{"formula": "MgGeO3", "sg": "#146", "experiment": "MgGeO3 (C2/c): volume 10.88 Å³/atom (293 K, diffraction)", "xc": "DFT-HSE06", "volume [Å3/atom]": 9.5}
{"formula": "CaCrCoC2 (calcium chromium cobalt carbide)", "sg": "#119", "case": "spins 120° spiral", "xc": "DFT-PBEsol", "volume [Å3/atom]": 12.0}
{"formula": "Fe-Pt compound Fe3Pt", "sg": "#10", "xc": "LDA (VWN)", "computed energy gap [eV]": 0.00}
{"formula": "Zn-Ni compound ZnNi5", "sg": "#189", "xc": "MACE-MPA-0 (machine-learned potential)", "remark": "without LO-TO splitting", "maximum zone-center phonon frequency (no LO-TO splitting) [cm⁻¹]": 270}
{"formula": "C4MnNO5", "sg": "#15", "xc": "rVV10", "formation energy per atom [eV per atom]": -0.75}
{"formula": "VPt2Te6", "sg": "P-3m1", "xc": "rev-vdW-DF2", "formation energy per atom [eV per atom]": -0.33}
{"formula": "Ti-Pd-Cu-In compound TiPdCuIn", "sg": "#216", "xc": "DFT-HSE06", "remark": "doubtful: it includes the strain energy of another functional's geometry", "formation energy per atom [eV per atom]": -0.46}
{"formula": "Cr-Co compound Cr5Co", "sg": "#65", "xc": "DFT (LDA)", "computed energy gap [eV]": 0.00}
{"formula": "ZnRh7", "sg": "Fm-3m", "xc": "DFT-HSE06", "computed energy gap [eV]": 0.00}
{"formula": "Li2Ta2SeS3", "sg": "#156", "xc": "DFT-PBEsol", "a-axis lattice constant [Å]": 3.350, "lattice parameter c [Å]": 13.04, "ρ [g cm⁻³]": 7.223, "average nearest-neighbour interatomic distance [Å]": 2.502}
{"formula": "Ni-Ag-In compound Ni5AgIn9", "sg": "#157", "xc": "DFT-PBEsol", "density of states within about 0.4 eV of the Fermi energy [states/eV per atom]": 0.304}
{"formula": "Hf4CdC3 (hafnium cadmium carbide)", "sg": "#194", "xc": "PET-OMAD-S (machine-learned potential)", "formation energy per atom [eV per atom]": -0.82}
{"formula": "Ga4As3P", "sg": "P-43m", "xc": "GFN1-xTB (tight binding)", "bulk modulus K [GPa]": 60}
{"formula": "Co-Ni-Al compound Co3NiAl4", "sg": "#229", "xc": "MACE-MPA-0 (machine-learned potential)", "formation energy per atom [eV per atom]": -0.61}
{"formula": "La4PtPS2", "sg": "#10", "xc": "DFT-PBEsol", "volume [Å3/atom]": 25.7}
{"formula": "YV2O6 (yttrium vanadium oxide)", "sg": "#12", "xc": "DFT-PBEsol", "volume [Å3/atom]": 14.1}
{"formula": "FeCoNi4", "sg": "C2/m", "xc": "DFT-PBEsol", "volume [Å3/atom]": 10.5}
{"formula": "InAl4P4As", "sg": "#82", "xc": "DD-r2SCANH", "computed energy gap [eV]": 2.50}
{"formula": "C4H5N3O2", "sg": "#1", "case": "at 1 GPa", "xc": "HSE06+D3", "computed minimum direct band gap [eV]": 3.228}
{"formula": "Ca-Ir-Sn compound CaIr2Sn7", "sg": "#139", "xc": "PET-OMat-S (machine-learned potential)", "second-order elastic constant C44 [GPa]": 20.32, "Poisson's ratio (Hill)": 0.360, "polycrystalline P-wave velocity [km/s]": 3.592, "polycrystalline shear wave velocity [km/s]": 1.678, "ΘD (elastic) [K]": 195.0}
{"formula": "Tl2HCl", "sg": "#123", "xc": "DFT-r2SCAN", "volume [Å3/atom]": 28.5}
{"formula": "ZrMoSi (zirconium molybdenum silicide)", "sg": "#62", "case": "-2% biaxial strain in the (100) plane", "xc": "GAM", "volume [Å3/atom]": 15.8}
{"formula": "NiSeO3", "sg": "#62", "case": "-1.5% biaxial strain in the (001) plane", "xc": "DFT-r2SCAN", "remark": "not the ground state; doubtful", "harmonic average of the effective mass of holes over crystal directions [m_0]": 1.793}
{"formula": "C6HCl2N3O6", "sg": "C2", "case": "at 1.5 GPa", "xc": "PBEsol+D3(BJ)", "computed minimum direct band gap [eV]": 2.623}